DFT results

Formula, Space group, Functional, "Theoretical Vickers hardness (H_v, empirical model) [GPa]", "Speed of sound (longitudinal, polycrystalline) [km/s]", Aggregate shear-wave velocity V_S [km/s], Debye temperature derived from elastic moduli [K], experiment
Si, -, GFN1-xTB (tight binding), 7.058, 8.304, 4.694, 554.9, "Vickers hardness 12 GPa, longitudinal speed of sound 9 km/s (cubic), transverse speed of sound 5845 m/s (diamond, 298 K), Debye temperature 640 K (bulk value)"
diamond-cubic Ge, Fd-3m, GFN1-xTB (tight binding), 5.105, 4.812, 2.615, 299.5, "Knoop hardness 780 kgf/mm² (diamond, 300 K), longitudinal speed of sound 5.295 km/s (cubic, 0 K), transverse speed of sound 3.2 km/s (cubic), Debye temperature 374 K (diamond, 300 K)"
InSb, -, PBEsol, 3.122, 3.520, 1.910, 194.6, "Knoop hardness 2.2 GPa (sphalerite, 25 g load), longitudinal speed of sound 3.8 km/s, transverse speed of sound 1.91 km/s (293 K), Debye temperature 208 K (from elastic constants)"